Simulation summary

Q: What does PBE give for SnAlZn6 [R-3m]?
A: The E_f is 0.1 eV/atom.

Q: What does PBEsol give for Sc2AuGaGe2 [Pmm2]?
A: The E_f is -0.6 eV/atom.

Task: estimate the PET-OMat-S (machine-learned potential) result for Al2NiCo [Pm].
Answer: E_f -0.3 eV/atom

Q: What does MACE-MPA-0 (machine-learned potential) give for Sn2Ni3Ag2 [Cm]?
A: The E_f is 0.0 eV/atom.

Task: estimate the PBEsol result for Al2AsSb [R3m].
Answer: E_f -0.2 eV/atom

Q: What does PBE give for MnCoCuGe2 [Pmma]?
A: The E_f is -0.1 eV/atom.

Q: What does LDA give for hexagonal NiMg2 (remark: doubtful: it includes the strain energy of another functional's geometry)?
A: The E_f is -0.2 eV/atom.
In the lab, it shows a formation enthalpy of -39.57 kJ/mol (calorimetry).

Task: estimate the PBE result for GeO2 [C2221].
Answer: E_f -1.6 eV/atom
Measurements on GeO2 (phase not stated) find a formation enthalpy of -131.7 kcal/mol (298 K).

Task: estimate the PBE+D3(BJ) result for monoclinic InSe [C2/m].
Answer: E_f -0.5 eV/atom
In the lab, InSe (rhombohedral, R3m) shows a formation enthalpy of -118 kJ/mol (298 K).

Q: What does PBE give for Ti3ZrSi4 [Pm] (remark: doubtful: it includes the strain energy of another functional's geometry)?
A: The E_f is -0.8 eV/atom.

Task: estimate the PET-OMat-S (machine-learned potential) result for GaInP2 [P3m1].
Answer: E_f -0.3 eV/atom

Q: What does PBE+D3 give for Al5In2P2Sb5 [Cm] (remark: doubtful: it includes the strain energy of another functional's geometry)?
A: The E_f is -0.2 eV/atom.

Task: estimate the LDA result for W7Ru [Im-3m].
Answer: E_f 0.1 eV/atom

Task: estimate the PBEsol result for PbCaTi2O6 [P4/mmm].
Answer: E_f -2.8 eV/atom

Q: What does r2SCAN give for MoHfO5 [Pm] (remark: doubtful: it includes the strain energy of another functional's geometry)?
A: The E_f is -2.7 eV/atom.

Q: What does LDA give for CdSnPCl [P3m1]?
A: The E_f is -0.2 eV/atom.

Task: estimate the revPBE result for AlInMg3O6 [R3m] (remark: doubtful: it includes the strain energy of another functional's geometry).
Answer: E_f -2.1 eV/atom

Task: estimate the PBE result for GaPb [R-3m].
Answer: E_f 0.1 eV/atom

Q: What does PBEsol give for Ta2InSnS4 [P-6m2]?
A: The E_f is -0.9 eV/atom.

Task: estimate the PBEsol result for ReNbP [Pnma] (remark: doubtful: it includes the strain energy of another functional's geometry).
Answer: E_f -0.6 eV/atom

Task: estimate the PBEsol result for Sn3N4 [P31c] (remark: doubtful).
Answer: E_f 0.2 eV/atom

Task: estimate the SCAN result for TaNbN2 [P-6m2] (remark: doubtful: it includes the strain energy of another functional's geometry).
Answer: E_f -1.3 eV/atom

Task: estimate the PBEsol+D3(BJ) result for Mg3Zn5O8 [P3m1] (P3m1 order with 38% unlike pairs) (remark: doubtful: it includes the strain energy of another functional's geometry).
Answer: E_f -1.9 eV/atom

Q: What does PBEsol give for NbSnSr2O6 [P4/mmm]?
A: The E_f is -2.6 eV/atom.